According to DFT (PBE), body-centered cubic tungsten (-4.5% biaxial strain parallel to (001)) has a density of 19.93 g/cm³, a nearest-neighbor distance averaged over all atoms of 2.714 Å, a shortest center-to-vertex distance in the W coordination polyhedron of 2.714 Å, a distance from tungsten to the furthest atom in its first coordination sphere of 2.714 Å and an εzz (z normal to the (001) plane) of 4.282 %. As measured, unstrained W (bcc, Im-3m) has a density of 19.3 g/cm³ (wire).
At the DFT (PBE) level, the Ru-Ni compound RuNi in Pm3̄m shows a density of 10.70 g/cm³, a nearest-neighbor distance averaged over all atoms of 2.525 Å, a lattice parameter along the a axis of 2.916 Å and a minimum Ru–neighbor distance d_min of 2.525 Å.
At the DFT (PBE) level, In5B2P4As3 in R3m shows a density of 4.779 g/cm³, a nearest-neighbor distance averaged over all atoms of 2.382 Å, a lattice parameter along the a axis of 4.021 Å, a unit-cell edge length c of 70.30 Å and a mean distance d_avg of the 4 nearest atoms from the B site of 2.308 Å.
At the DFT (PBE) level, RuZr₂N₃ (ruthenium zirconium nitride) in P3̄m1 shows a density of 8.041 g/cm³, a nearest-neighbor distance averaged over all atoms of 2.219 Å, a lattice parameter along the a axis of 3.290 Å, a unit-cell edge length c of 7.172 Å and a mean distance d_avg of the 6 nearest atoms from the Ru site of 2.153 Å.
At the DFT (PBE) level, the Ti-Ag compound Ti₃Ag in Pm3̄m (+1% biaxial strain parallel to (001)) shows a density of 6.033 g/cm³, a nearest-neighbor distance averaged over all atoms of 2.892 Å, a shortest center-to-vertex distance in the Ag coordination polyhedron of 2.892 Å, a distance from silver to the furthest atom in its first coordination sphere of 2.926 Å and an εzz (z normal to the (001) plane) of -1.366 %.
At the PBE+D3(BJ) level, antimony(III) sulfide (Sb₂S₃) in R3̄m shows a density of 4.780 g/cm³, a nearest-neighbor distance averaged over all atoms of 2.705 Å, a lattice parameter along the a axis of 3.879 Å, a unit-cell edge length c of 27.18 Å and an average first-shell bond length around the S site of 2.766 Å. In the lab, Sb2S3 (black, Pnma) shows a density of 4.6 g/cm³ (298 K).
According to DFT (PBEsol), the Hf-Au compound HfAu₂ in I4/mmm has a density of 17.74 g/cm³, a nearest-neighbor distance averaged over all atoms of 2.870 Å, a lattice parameter along the a axis of 3.518 Å, a unit-cell edge length c of 8.658 Å and a mean distance d_avg of the 10 nearest atoms from the Hf site of 2.880 Å. In the lab, HfAu2 (I4/mmm) shows a = 3.527, c = 8.663 Å (MoSi2 type).
At the DFT (PBEsol) level, ordered Cd₀.₄Zn₀.₆Te in R3m shows a density of 5.787 g/cm³, a nearest-neighbor distance averaged over all atoms of 2.666 Å, a lattice parameter along the a axis of 4.398 Å, a unit-cell edge length c of 54.42 Å and a mean distance d_avg of the 4 nearest atoms from the Te site of 2.705 Å.
According to DFT (PBE), HfW₃N₄ (hafnium tungsten nitride) in Cmmm has a density of 15.38 g/cm³, a nearest-neighbor distance averaged over all atoms of 2.161 Å, a lattice parameter along the a axis of 5.686 Å, a unit-cell parameter b of 8.668 Å, a unit-cell edge length c of 3.444 Å and a mean distance d_avg of the 6 nearest atoms from the W site of 2.200 Å.
At the DFT (PBEsol) level, Al5GaSb6 in P31m shows a density of 4.433 g/cm³, a nearest-neighbor distance averaged over all atoms of 2.660 Å, a lattice parameter along the a axis of 7.521 Å, a unit-cell edge length c of 7.152 Å and a mean distance d_avg of the 4 nearest atoms from the Sb site of 2.667 Å.
At the DFT (PBEsol) level, ZrWO₅ (zirconium tungsten oxide) in I4mm (P = 20 GPa) shows a density of 6.194 g/cm³, a nearest-neighbor distance averaged over all atoms of 1.819 Å, a shortest center-to-vertex distance in the O coordination polyhedron of 1.692 Å, a distance from oxygen to the furthest atom in its first coordination sphere of 2.006 Å and a ΔV/V of -30.20 %.
At the DFT (PBEsol) level, ordered SrZr₀.₅Ti₀.₅O₃ in P4/mmm (ordered, space group P4/mmm, 67% unlike pairs) shows a density of 5.285 g/cm³ and a nearest-neighbor distance averaged over all atoms of 2.138 Å.
At the r2SCAN meta-GGA level, the Ac-Zn-Sn compound Ac₂ZnSn in Fm3̄m (-0.5% biaxial strain parallel to (001)) shows a density of 8.203 g/cm³, a nearest-neighbor distance averaged over all atoms of 3.475 Å, a shortest center-to-vertex distance in the Sn coordination polyhedron of 3.475 Å, a distance from tin to the furthest atom in its first coordination sphere of 3.475 Å and an εzz (z normal to the (001) plane) of 0.663 %.
At the DFT (PBEsol) level, KCuVN₂ (potassium copper vanadium nitride) in P4̄m2 shows a density of 4.028 g/cm³, a nearest-neighbor distance averaged over all atoms of 2.133 Å, a lattice parameter along the a axis of 3.491 Å, a unit-cell edge length c of 6.144 Å and a mean distance d_avg of the 10 nearest atoms from the K site of 3.118 Å.
According to DFT (PBEsol), YInAl₂N₄ (yttrium indium aluminum nitride) in P2/m has a density of 6.015 g/cm³, a nearest-neighbor distance averaged over all atoms of 2.137 Å, a lattice parameter along the a axis of 5.343 Å, a unit-cell parameter b of 3.145 Å, a unit-cell edge length c of 5.443 Å and a lattice angle β of the conventional cell of 108.7 deg.
According to DFT (PBE), Ga₅NP₃As in Cm has a density of 4.567 g/cm³, a nearest-neighbor distance averaged over all atoms of 2.238 Å, a lattice parameter along the a axis of 19.82 Å, a unit-cell parameter b of 3.798 Å, a unit-cell edge length c of 5.316 Å and a lattice angle β of the conventional cell of 105.5 deg.
At the DFT (PBE) level, ordered AlP₀.₂₅As₀.₇₅ in P3m1 shows a density of 3.310 g/cm³, a nearest-neighbor distance averaged over all atoms of 2.442 Å, a lattice parameter along the a axis of 4.003 Å, a unit-cell edge length c of 13.15 Å and a mean distance d_avg of the 4 nearest atoms from the Al site of 2.456 Å.
According to DFT (PBE), ZrNb₃Si₂Ge₂ in Pmm2 (P = 12 GPa) has a density of 7.495 g/cm³, a nearest-neighbor distance averaged over all atoms of 2.603 Å and a mean distance d_avg of the 12 nearest atoms from the Nb site of 2.844 Å.
According to DFT (PBE), Si2P2O in Cmc21 has a density of 2.350 g/cm³, a nearest-neighbor distance averaged over all atoms of 1.896 Å, a lattice parameter along the a axis of 10.09 Å, a unit-cell parameter b of 6.364 Å, a unit-cell edge length c of 5.905 Å and a mean distance d_avg of the 3 nearest atoms from the P site of 2.254 Å.
According to DFT (PBEsol), cesium cobalt trichloride (CsCoCl₃) in R3̄m (remark: not the ground state) has a density of 4.015 g/cm³, a nearest-neighbor distance averaged over all atoms of 2.621 Å, a lattice parameter along the a axis of 7.063 Å, a unit-cell edge length c of 25.69 Å and a mean distance d_avg of the 6 nearest atoms from the Co site of 2.407 Å.
According to PBE+D3(BJ), TaPt₂S₄Se₂ in P3̄m1 has a density of 8.280 g/cm³, a nearest-neighbor distance averaged over all atoms of 2.452 Å, a lattice parameter along the a axis of 3.551 Å, a unit-cell edge length c of 15.75 Å and a mean distance d_avg of the 6 nearest atoms from the Pt site of 2.438 Å.
At the DFT (PBE) level, InGaNSb in Pmm2 shows a density of 6.119 g/cm³, a nearest-neighbor distance averaged over all atoms of 2.243 Å, a lattice parameter along the a axis of 3.338 Å, a unit-cell parameter b of 4.274 Å, a unit-cell edge length c of 6.093 Å and a mean distance d_avg of the 4 nearest atoms from the N site of 2.149 Å.
At the DFT (PBE) level, ordered Mg₀.₃₇₅Zn₀.₆₂₅Te in Pm shows a density of 4.488 g/cm³, a nearest-neighbor distance averaged over all atoms of 2.696 Å, a lattice parameter along the a axis of 7.563 Å, a unit-cell parameter b of 8.957 Å, a unit-cell edge length c of 7.760 Å and a lattice angle β of the conventional cell of 90.26 deg.
According to DFT (PBE), MnNiCl₄ (manganese nickel chloride) in Cmmm has a density of 3.408 g/cm³, a nearest-neighbor distance averaged over all atoms of 2.436 Å, a lattice parameter along the a axis of 8.242 Å, a unit-cell parameter b of 8.343 Å, a unit-cell edge length c of 3.620 Å and a mean distance d_avg of the 3 nearest atoms from the Cl site of 2.463 Å.
According to r2SCAN meta-GGA, potassium hexafluororhodate(IV) (K₂RhF₆) in P3̄m1 has a density of 3.757 g/cm³, a nearest-neighbor distance averaged over all atoms of 2.116 Å, a lattice parameter along the a axis of 5.716 Å, a unit-cell edge length c of 4.610 Å and a mean distance d_avg of the 6 nearest atoms from the Rh site of 1.919 Å. Experimentally, it has a = 5.74, c = 4.65 Å.
At the r2SCAN meta-GGA level, Hg₃S₂Se in Cm shows a density of 7.544 g/cm³, a nearest-neighbor distance averaged over all atoms of 2.583 Å, a lattice parameter along the a axis of 15.75 Å, a unit-cell parameter b of 4.257 Å, a unit-cell edge length c of 10.15 Å and a lattice angle β of the conventional cell of 105.5 deg.
At the PBE+D3(BJ) level, PtNbS₂Se₂ in P3m1 shows a density of 7.302 g/cm³, a nearest-neighbor distance averaged over all atoms of 2.481 Å, a lattice parameter along the a axis of 3.403 Å, a unit-cell edge length c of 11.57 Å and a mean distance d_avg of the 6 nearest atoms from the Pt site of 2.488 Å.
At the DFT (PBEsol) level, PbSi₂Ge₃ in Cm shows a density of 5.492 g/cm³, a nearest-neighbor distance averaged over all atoms of 2.444 Å, a lattice parameter along the a axis of 17.96 Å, a unit-cell parameter b of 4.054 Å, a unit-cell edge length c of 8.225 Å and a lattice angle β of the conventional cell of 103.6 deg.
According to DFT-LDA, HfWC₂ (hafnium tungsten carbide) in R3̄m has a density of 14.76 g/cm³, a nearest-neighbor distance averaged over all atoms of 2.196 Å, a lattice parameter along the a axis of 3.129 Å, a unit-cell edge length c of 15.38 Å and a mean distance d_avg of the 6 nearest atoms from the Hf site of 2.254 Å.
At the DFT (PBEsol) level, Mg₃InAlO₆ (magnesium indium aluminum oxide) in R3m shows a density of 3.943 g/cm³, a nearest-neighbor distance averaged over all atoms of 1.979 Å, a lattice parameter along the a axis of 3.319 Å, a unit-cell edge length c of 41.15 Å and a mean distance d_avg of the 4 nearest atoms from the Mg site of 1.990 Å.
At the PBE+D3(BJ) level, HfS2 in P63mc shows a density of 6.140 g/cm³, a nearest-neighbor distance averaged over all atoms of 2.542 Å, a lattice parameter along the a axis of 3.609 Å, a unit-cell edge length c of 11.63 Å and a minimum Hf–neighbor distance d_min of 2.541 Å. Experimentally, HfS2 (hexagonal, P-3m1) has a density of 6.03 g/cm³ (theoretical density).
According to rev-vdW-DF2, CdPbO₂ (cadmium lead oxide) in P4mm has a density of 8.184 g/cm³, a nearest-neighbor distance averaged over all atoms of 2.266 Å, a lattice parameter along the a axis of 4.263 Å and a mean distance d_avg of the 4 nearest atoms from the Cd site of 2.219 Å.